DFT results

Crystal & Space group & System & Theory & Remark & Result & measured \\
\hline
Ni2GaBi & Pmn21 & (100) surface, 8.1 Å film & GGA-PBE & - & mean density of states in a window of roughly ±0.2 eV centred on E_F 0.680 states/eV per atom & - \\
anatase-type tin dioxide & I41/amd, no. 141 & (001) surface, slab thickness = 5.2 Å & HSE06 hybrid DFT & doubtful: the step to a band edge, which was taken from another method's bands, may not hold here & calculated direct band gap 0.906 eV & SnO2 (P42/mnm): band gap 3.6 eV (n-type) \\
ZrPI & - & neutral Zr vacancy in a sheet, 36-atom cell & GGA-PBEsol & - & calculated widest band gap in the vicinity of the Fermi level 0.808 eV; calculated electronic gap between occupied and empty levels 0.354 eV & - \\
Hf2TaC3 & I4/mmm, no. 139 & - & MACE-MPA-0 (machine-learned potential) & - & cell volume per atom 12.0 A^3/atom & - \\
wurtzite magnesium telluride & - & (11-20) surface, slab thickness = 6.8 Å & PBE0@PBE & - & calculated direct band gap 4.179 eV & bulk MgTe (β, wurtzite, P63mc): band gap 3.49 eV (direct) \\
zinc blende scandium nitride & - & - & MS2 & - & cell volume per atom 14.7 A^3/atom & ScN (Fm-3m): volume 11.46 Å³/atom (diffraction) \\
Ge2S3Se & - & P substituting for S (site 1 of 3) in a sheet, 8.33% P & GGA-PBEsol & doubtful & vacuum work function 5.89 eV & - \\
TiTaGe2Si2 & C2, no. 5 & (100) surface, slab thickness = 4.2 Å & GGA-PBEsol & - & calculated bandgap 0.00 eV & - \\